Computed values

| crystal | symmetry | system | lab value | theory | remark | result |
|---|---|---|---|---|---|---|
| TaAlCaO$_{5}$ | No. 15 | Hg on the Al site, 1 of 4 replaced | - | HSE06 | - | calculated widest band gap in the vicinity of the Fermi level 3.356 eV; calculated HOMO-LUMO energy gap ΔE$_{HL}$ 0.955 eV; net spin magnetisation per cell 1 μ_B; max. atomic spin moment m$_{s}$ 0.318 μ_B |
| LiNbWO6 | P-421m | neutral W-on-Li antisite, 36-atom cell | - | r2SCAN | - | calculated widest band gap in the vicinity of the Fermi level 1.507 eV; calculated HOMO-LUMO energy gap ΔE$_{HL}$ 0.000 eV |
| WGaInO$_{6}$ | No. 113 | - | - | DD-r2SCANH | - | calculated widest band gap in the vicinity of the Fermi level 3.581 eV; calculated HOMO-LUMO energy gap ΔE$_{HL}$ 3.581 eV |
| dolomite-type MgSrC$_{2}$O$_{6}$ | - | Ge on the C site, 1 of 8 replaced | - | GW (G0W0 from PBEsol) | - | calculated widest band gap in the vicinity of the Fermi level 6.874 eV; calculated HOMO-LUMO energy gap ΔE$_{HL}$ 6.874 eV |
| KO$_{2}$Cl | No. 63 | P on the O site, doped with 6.25% phosphorus | - | PBEsol | - | calculated widest band gap in the vicinity of the Fermi level 1.110 eV; calculated HOMO-LUMO energy gap ΔE$_{HL}$ 0.554 eV |
| orthorhombic-II hafnium dioxide | - | Re on the Hf site, 1 of 8 replaced | HfO2 (phase not stated): band gap 6.0 eV (gate oxide) | optB86b-vdW | doubtful | calculated widest band gap in the vicinity of the Fermi level 1.272 eV |
| Mg2VO3 | Immm | S substituting for O (site 2 of 2), 1 in 18 | - | HSE06 | - | calculated widest band gap in the vicinity of the Fermi level 3.171 eV; calculated HOMO-LUMO energy gap ΔE$_{HL}$ 3.171 eV; net spin magnetisation per cell 0.000 μ_B; max. atomic spin moment m$_{s}$ 2.359 μ_B |
| kyanite (Al$_{2}$SiO$_{5}$) | - | Mg on the Al site (site 2 of 4), 1 of 8 replaced | undoped Al2SiO5 (kyanite, P-1): band gap 9.4 eV (300 K, normal-incidence specular reflectance) | PBEsol | - | calculated widest band gap in the vicinity of the Fermi level 5.472 eV; calculated HOMO-LUMO energy gap ΔE$_{HL}$ 0.000 eV |
| Ga6NP2As3 | C2 | - | - | HSE06 | - | calculated widest band gap in the vicinity of the Fermi level 1.190 eV; calculated HOMO-LUMO energy gap ΔE$_{HL}$ 1.190 eV |
| Cu2CdSnTe4 | I-42m | Ag substituting for Cu, 1 in 8 | - | HSE06 | doubtful | calculated widest band gap in the vicinity of the Fermi level 0.655 eV |
| KLaSiSe4 | P21 | - | - | HSE06 | - | calculated widest band gap in the vicinity of the Fermi level 3.131 eV; calculated HOMO-LUMO energy gap ΔE$_{HL}$ 3.131 eV |
| Zn$_{2}$CdMgO$_{4}$ | No. 82 | neutral Zn on the Cd site, 32-atom host supercell | - | PBE0 | - | calculated widest band gap in the vicinity of the Fermi level 3.244 eV; calculated HOMO-LUMO energy gap ΔE$_{HL}$ 3.244 eV |
| GeSi3C3Sn | C2 | - | - | HSE06 | - | calculated widest band gap in the vicinity of the Fermi level 0.864 eV; calculated HOMO-LUMO energy gap ΔE$_{HL}$ 0.864 eV |
| LiCaUF8 | #82 | - | - | HSE06 | doubtful | calculated widest band gap in the vicinity of the Fermi level 3.480 eV |
| barium nickel trioxide | No. 186 | - | - | HSE12 | - | calculated widest band gap in the vicinity of the Fermi level 3.690 eV; calculated HOMO-LUMO energy gap ΔE$_{HL}$ 3.690 eV |
| zircon-type gadolinium orthovanadate | - | - | - | B1WC | - | calculated widest band gap in the vicinity of the Fermi level 4.313 eV; calculated HOMO-LUMO energy gap ΔE$_{HL}$ 4.313 eV; max. atomic spin moment m$_{s}$ 6.830 μ_B |
| ZnMgSe$_{2}$ | No. 8 | Ni on the Zn site (site 1 of 2), +0.8% equibiaxial strain in (10-10) ∥ cubic {211}, replacing 1 in every 8 | - | DD-r2SCANH | doubtful | calculated widest band gap in the vicinity of the Fermi level 2.624 eV |
| dipotassium disulfide | No. 189 | Se on the S site (site 1 of 2), 1 of 18 replaced | - | LDA | - | calculated widest band gap in the vicinity of the Fermi level 1.127 eV; calculated HOMO-LUMO energy gap ΔE$_{HL}$ 1.127 eV |
| ZrHf$_{3}$O$_{8}$ | No. 12 | neutral O vacancy defect (site 3 of 3), 36-atom host supercell | - | HSE06 | - | calculated widest band gap in the vicinity of the Fermi level 3.183 eV; calculated HOMO-LUMO energy gap ΔE$_{HL}$ 1.981 eV |
| SnAg$_{2}$BeS$_{4}$ | No. 121 | Ga on the Sn site, 1 of 4 replaced | - | HSE06 | - | calculated widest band gap in the vicinity of the Fermi level 1.450 eV; calculated HOMO-LUMO energy gap ΔE$_{HL}$ 0.000 eV |
| cation-ordered rock-salt trilithium niobate | - | - | - | LDA | - | calculated widest band gap in the vicinity of the Fermi level 3.954 eV; calculated HOMO-LUMO energy gap ΔE$_{HL}$ 3.954 eV |
| orthorhombic AgCNS | - | Sn on the Ag site, 1 of 8 replaced | AgCNS (C2/c): band gap 3.4 eV (powder, nanostructure, diffuse reflectance) | DD-r2SCANH | doubtful | calculated widest band gap in the vicinity of the Fermi level 1.984 eV |
| Rb$_{2}$Se$_{2}$O$_{7}$ | No. 15 | - | - | LDA | - | calculated widest band gap in the vicinity of the Fermi level 3.313 eV; calculated HOMO-LUMO energy gap ΔE$_{HL}$ 3.313 eV |
| cubic thallium manganese trichloride | - | neutral Li at an interstitial site, 30-atom host supercell | - | r2SCAN+rVV10 | - | calculated widest band gap in the vicinity of the Fermi level 2.833 eV; calculated HOMO-LUMO energy gap ΔE$_{HL}$ 0.039 eV |
| Na2UTe2O10 | C2/m | neutral O vacancy (site 4 of 5), 30-atom cell | - | HSE06 | - | calculated widest band gap in the vicinity of the Fermi level 3.023 eV; calculated HOMO-LUMO energy gap ΔE$_{HL}$ 3.023 eV |
| Pb$_{3}$MgSe$_{2}$Te$_{2}$ | No. 160 | neutral Pb vacancy defect (site 2 of 3), 32-atom host supercell | - | r2SCAN+rVV10 | - | calculated widest band gap in the vicinity of the Fermi level 0.913 eV; calculated HOMO-LUMO energy gap ΔE$_{HL}$ 0.000 eV |
| TaNbO5 | Cc | - | - | HSE06 | - | calculated widest band gap in the vicinity of the Fermi level 4.394 eV; calculated HOMO-LUMO energy gap ΔE$_{HL}$ 4.394 eV |
| Al$_{8}$NP$_{7}$ | No. 115 | - | - | HSE06 | - | calculated widest band gap in the vicinity of the Fermi level 1.597 eV; calculated HOMO-LUMO energy gap ΔE$_{HL}$ 1.597 eV |
| potassium monouranate | No. 65 | - | - | PBEsol+U | - | calculated widest band gap in the vicinity of the Fermi level 3.255 eV; calculated HOMO-LUMO energy gap ΔE$_{HL}$ 3.255 eV |
| AlGa$_{7}$Se$_{5}$S$_{3}$ | No. 156 | neutral Se vacancy defect (site 1 of 5), 48-atom host supercell | - | rVV10 | - | calculated widest band gap in the vicinity of the Fermi level 0.556 eV; calculated HOMO-LUMO energy gap ΔE$_{HL}$ 0.556 eV |
| Ga$_{5}$In$_{3}$P$_{7}$As | No. 8 | neutral In vacancy defect (site 2 of 3), 32-atom host supercell | - | PBEsol | doubtful: it relaxed to a cell whose proportions differ from the given one's by over 8% | calculated widest band gap in the vicinity of the Fermi level 0.744 eV; calculated HOMO-LUMO energy gap ΔE$_{HL}$ 0.000 eV |
| CrBa$_{3}$O$_{5}$ | No. 140 | - | - | PBE0 | - | calculated widest band gap in the vicinity of the Fermi level 3.652 eV; calculated HOMO-LUMO energy gap ΔE$_{HL}$ 3.652 eV; max. atomic spin moment m$_{s}$ 1.620 μ_B |